[sX-LDA] Li2MgCdP2 (space group P-4m2): calculated bandgap energy = 1.69 eV
[PBEsol+D3(BJ)] LN-type zinc tin trioxide, (11-20) plane strained biaxially by +0.75%: calculated bandgap energy = 1.27 eV [experiment: unstrained ZnSnO3 (R3c): band gap = 3.4 eV]
[evGW0@r2SCAN] SrLaGaO4 (space group I4mm): calculated bandgap energy = 5.47 eV
[PBEsol+DMFT] YPd2Al (space group P63/mmc), (0001) plane strained biaxially by +2%, remaining dimensions unchanged: calculated bandgap energy = 0.00 eV
[HSE06] Pt7Sn (space group Fm-3m): calculated bandgap energy = 0.00 eV
[r2SCAN+rVV10] Ba2CoPtN (space group P4/mmm), under 4 GPa pressure: calculated bandgap energy = 0.00 eV
[PBEsol] La4ZnNi3O10 (space group P-1): calculated bandgap energy = 0.00 eV
[HSE06+D3] Hf3ZrS8 (space group R-3m), +3.6% uniaxial strain along [1-100]: calculated bandgap energy = 1.84 eV
[PBE0] CdZnSSe (space group R3m): calculated bandgap energy = 2.45 eV [experiment: Cd0.5Zn0.5S0.5Se0.5 (wurtzite, P63mc): band gap = 2.45 eV (film, 300 K, optical transmission)]
[HSE06] Y3Co4As4 (space group Immm): calculated bandgap energy = 0.00 eV
[GW (G0W0 from r2SCAN)] Mn3MoO6 (space group R-3): calculated bandgap energy = 0.64 eV
[r2SCAN] CrHfF6 (space group I4/mmm), opposite spins on successive (110) layers (remark: doubtful): calculated bandgap energy = 0.96 eV
[AM05] HfZr3O8 (space group C2/m): calculated bandgap energy = 3.48 eV
[r2SCAN0] MgPb3S2SeTe (space group I4mm), uniaxial [110] strain of +1.6%, laterally clamped: calculated bandgap energy = 2.07 eV
[BLYP] Pt5Ni4 (space group C2/m): calculated bandgap energy = 0.00 eV
[MS-PBEl] Hf4N (space group Cmce): calculated bandgap energy = 0.00 eV